Simulation summary

According to DFT-PBE, double perovskite Ca2CrSbO6 has a largest atom-resolved magnetic moment of 2.37 Bohr magnetons, a Js of 0.30 T and an energy change from FM to the most stable non-FM ordering of 5 meV per magnetic atom. In the lab, Ca2CrSbO6 (P21/c) shows an ordered moment of 2.564 μB (for Cr, 2 K, neutron powder diffraction) and a saturation moment per atom of 0.236 μB (powder, 5 K, magnetometry).
According to DFT-r2SCAN, Co2PdPt2 in P41212 has a largest atom-resolved magnetic moment of 2.22 Bohr magnetons, a Js of 0.91 T, a modulus of the electron spin polarization P(EF) of 69 % and an energy change from FM to the most stable non-FM ordering of 136 meV per magnetic atom.